LaBi$_{2}$AlO$_{6}$ (R3), point defect Sr$_{\mathrm{La}}$, 1 of 4 replaced / r2SCAN meta-GGA (remark: doubtful: this method may have relaxed the cell to another structure than the given one) / calculated maximum gap around the Fermi energy 2.310 eV / calculated E$_{LUMO}$ − E$_{HOMO}$ 0.464 eV
BaZrO$_{3}$ (barium zirconate) (I4/mcm), point defect Ti$_{\mathrm{Ba}}$, 1 of 6 replaced / HSE06 hybrid DFT / calculated maximum gap around the Fermi energy 2.727 eV / calculated E$_{LUMO}$ − E$_{HOMO}$ 1.720 eV / total magnetic moment per cell 2 μ_B / largest local spin magnetic moment μ$_{spin}$ 1.395 μ_B; vs observed: undoped BaZrO3 (perovskite, Pm-3m): band gap = 5.0 eV (powder, optical spectroscopy)
Zn$_{4}$STe$_{3}$ (Amm2) / GW (G0W0@PBEsol) / calculated maximum gap around the Fermi energy 1.084 eV / calculated E$_{LUMO}$ − E$_{HOMO}$ 1.084 eV
Ba$_{3}$NiO$_{4}$ (R$\bar{3}$c), point defect Zn$_{\mathrm{Ni}}$, 1 of 4 replaced / HSE06 hybrid DFT / calculated maximum gap around the Fermi energy 3.497 eV / calculated E$_{LUMO}$ − E$_{HOMO}$ 3.497 eV / total magnetic moment per cell 6 μ_B / largest local spin magnetic moment μ$_{spin}$ 1.528 μ_B
In$_{5}$AlAs$_{6}$ (R3), point defect Cu$_{\mathrm{i}}$ (q = 0), 24-atom supercell / HSE06 hybrid DFT / calculated maximum gap around the Fermi energy 0.581 eV / calculated E$_{LUMO}$ − E$_{HOMO}$ 0.000 eV
YScCu$_{2}$O$_{2}$Se$_{2}$ (P4mm), point defect Ca$_{\mathrm{Y}}$, 1 of 4 replaced / r2SCAN+SOC / calculated maximum gap around the Fermi energy 1.308 eV / calculated E$_{LUMO}$ − E$_{HOMO}$ 0.000 eV
BiRuF6 (R-3) / DFT-LDA / calculated maximum gap around the Fermi energy 0.888 eV / calculated E$_{LUMO}$ − E$_{HOMO}$ 0.000 eV
Zn$_{2}$BiVO$_{6}$ (P$\bar{1}$) / HSE06 hybrid DFT / calculated maximum gap around the Fermi energy 4.268 eV / calculated E$_{LUMO}$ − E$_{HOMO}$ 4.268 eV; vs observed: band gap = 2.4 eV (powder, diffuse reflectance)
In$_{5}$AlAsSb$_{5}$ (Cm), point defect V$_{\mathrm{Sb}}$ (q = 0) (site 3 of 5), 36-atom supercell / HSE06 hybrid DFT / calculated maximum gap around the Fermi energy 0.527 eV / calculated E$_{LUMO}$ − E$_{HOMO}$ 0.000 eV
Ag$_{2}$CdSnSTe$_{3}$ (Cm), point defect Zn$_{\mathrm{Cd}}$, 1 of 4 replaced / HSE06 hybrid DFT (remark: doubtful) / calculated maximum gap around the Fermi energy 0.593 eV
OsGa$_{2}$ (Fddd), point defect V$_{\mathrm{Ga}}$ (q = 0), 36-atom supercell / MS-B86bl / calculated maximum gap around the Fermi energy 0.439 eV / calculated E$_{LUMO}$ − E$_{HOMO}$ 0.000 eV
PtSnS (Pca2$_{1}$) / GW (G0W0@r2SCAN) / calculated maximum gap around the Fermi energy 1.200 eV / calculated E$_{LUMO}$ − E$_{HOMO}$ 1.200 eV
Rb2SrSn2Se4 (C2/m), P substituting for Se (7-fold site), 1 in 12 / r2SCAN+rVV10 / calculated maximum gap around the Fermi energy 0.840 eV / calculated E$_{LUMO}$ − E$_{HOMO}$ 0.000 eV
Cs$_{3}$RbBr$_{4}$ (I4/mmm) / PBE0 / calculated maximum gap around the Fermi energy 6.111 eV / calculated E$_{LUMO}$ − E$_{HOMO}$ 6.111 eV
Rb2PdF2Cl2 (Pmm2) / DFT (PBEsol) / calculated maximum gap around the Fermi energy 1.686 eV / calculated E$_{LUMO}$ − E$_{HOMO}$ 1.558 eV
K18Ba18Sb17Te (R3m) / HSE06 hybrid DFT (remark: doubtful: the k-mesh, or the interpolation on it, may be too coarse) / calculated maximum gap around the Fermi energy 1.115 eV